First-principles data

* monoclinic SnPdSe3 (C2/m): r²SCAN+rVV10 lattice parameter a 15.34 Å, lattice parameter b 3.756 Å, unit-cell parameter c 9.598 Å
* In5Ge (Cmmm): MACE-MPA-0 (machine-learned potential) V/N 26.0 Å³/atom
* tetragonal CoMn2Si (I4/mmm): r²SCAN (remark: doubtful: the cell may not be fully relaxed) lattice parameter a 3.949 Å, unit-cell parameter c 11.72 Å
* tetragonal GaSi2P (I-42d): r²SCAN formation energy from the elements -0.07 eV/atom
* In2GaAlTe4 (I-42m): PBEsol softest optical mode frequency at q = 0 (negative if unstable) -31.49 cm⁻¹
* V2CuPtPd12 (I4/mmm): r²SCAN V/N 14.4 Å³/atom
* rhombohedral Ti2GeN (R-3m): r²SCAN V/N 13.0 Å³/atom
* trigonal FeRbS2O8 (P-3), neutral S vacancy, 36-atom cell: r²SCAN (remark: not the ground state; doubtful: two programs disagree under PBEsol) total spin moment m_s of the cell 15 μ_B
* tetragonal Hf2Ge (I4/mcm), Hf-site Y, 1 in 16: r²SCAN+SOC (remark: doubtful: it includes the strain energy of another functional's geometry) substitutional energy 0.72 eV
* rhombohedral Hg3MgSeTe3 (11-20) surface (R3m), 9.1 Å film: HISS calculated lowest direct band-gap energy E_dir 1.893 eV
* CN (Pnnm), Be substituting for N, 1 in 16: mTASK calculated largest gap near E_F 2.638 eV, calculated HOMO-LUMO gap 0.473 eV
* rhombohedral Al9Y2Ca (R-3m), neutral Y-on-Al antisite (site 2 of 3), 48-atom cell, from the pure elements: r²SCAN E_f 0.03 eV
* MgGa2 (P63/mmc), (0001) surface, 10.2 Å film: PBEsol electronic DOS in a window of about ±0.2 eV centered on the Fermi energy 0.389 states/eV per atom
* tetragonal chromium oxide trifluoride (CrOF3) (P41), Cr-site vanadium, 1 in 8: BEEF-vdW total spin moment m_s of the cell 7.001 μ_B, largest atomic spin magnetic moment 1.050 μ_B
* Si2GeSn (P2/m), Sb substituting for Si (next to 1 Ge and 3 Si), 1 in 16: WC (remark: doubtful: it includes the strain energy of another functional's geometry) substitutional energy 0.33 eV
* layered hexagonal MoMgN2, Mo-site Sr, 1 in 8: HSE12s (remark: doubtful) total spin moment m_s of the cell 2.222 μ_B, largest atomic spin magnetic moment 0.599 μ_B
* tetragonal Ni2ZrSi2 (P4/nmm): OFR2 electronic DOS in a window of about ±0.2 eV centered on the Fermi energy 0.429 states/eV per atom
* rhombohedral Al6Rh6SiGe2 (R-3): r²SCAN formation energy from the elements -0.77 eV/atom
* tetragonal GaNiFeNb (I-4m2): PBEsol lattice parameter a 3.849 Å, unit-cell parameter c 6.874 Å
* tetragonal Sn3Pd12Ti (P4/mmm): vdW-DF-cx electronic DOS in a window of about ±0.4 eV centered on the Fermi energy 0.339 states/eV per atom
* orthorhombic Zn2Ba (Imma): PET-MAD-S 1.6 (machine-learned potential) formation energy from the elements -0.22 eV/atom
* triclinic Bi2Ni4Sb2AsP3 (P1): PET-OMat-S (machine-learned potential) formation energy from the elements -0.15 eV/atom
* orthorhombic GaNi2AgF8 (Cmmm), neutral F vacancy (4-fold site), 24-atom cell: r²SCAN50 calculated largest gap near E_F 4.197 eV, calculated HOMO-LUMO gap 4.197 eV, total spin moment m_s of the cell 7 μ_B, largest atomic spin magnetic moment 1.867 μ_B
* Cd4S3Te (Cm), (010) surface, 6.4 Å film: HSE06 ionization energy 6.34 eV
* orthorhombic Ga2NiCa (Cmcm): vdW-DF electronic DOS in a window of about ±0.2 eV centered on the Fermi energy 0.469 states/eV per atom
* rhombohedral RhKSe2 (11-20) surface (R3m), 3.8 Å film: WC calculated energy gap 0.00 eV
* orthorhombic ZnRh2B (110) surface (Cmcm), 13.9 Å film: HSE06 E_vac − E_F 4.08 eV
* monoclinic HfSc6MgN8 (C2/m), neutral Li at an interstitial site, 48-atom cell, from the pure elements: r²SCAN+SOC (remark: doubtful: it includes the strain energy of another functional's geometry) E_f 2.27 eV
* half-Heusler MnNiSb: r²SCAN lattice parameter a 5.892 Å; vs experiment: a = 5.93 Å (single crystal)
* cubic magnesium nitride, Mg-site Mn, 1 in 24: PBEsol+SOC total spin moment m_s of the cell 5 μ_B, largest atomic spin magnetic moment 4.018 μ_B, magnitude of the largest atomic orbital magnetic moment 0.001 μ_B
* Ni2AuIn4 (R-3m), (10-11) surface, 10.7 Å film: PBEsol electronic DOS in a window of about ±0.2 eV centered on the Fermi energy 0.451 states/eV per atom
* epsilon1-copper germanide (001) surface (Pmmn), 9.0 Å film: HSE06 (remark: doubtful: it includes the strain energy of another functional's geometry) specific surface energy 0.98 J/m2